Calculated properties

Zr$_3$GeO$_8$ (space group I$\bar{4}$2m, tetragonal); rigid-ion Morse (force field); mean atomic volume 11.1 Å³/atom; vs lab value: volume 10.91 Å³/atom (diffraction)
AlB$_3$N$_4$ (space group P3m1, trigonal); PBE; mean atomic volume 7.1 Å³/atom
CoRu$_3$Si$_8$ (space group Pm$\bar{3}$m, cubic); MACE-MPA-0 (machine-learned potential); mean atomic volume 14.6 Å³/atom
HfTa$_2$Si$_6$ (space group C222, orthorhombic); r2SCAN; mean atomic volume 14.9 Å³/atom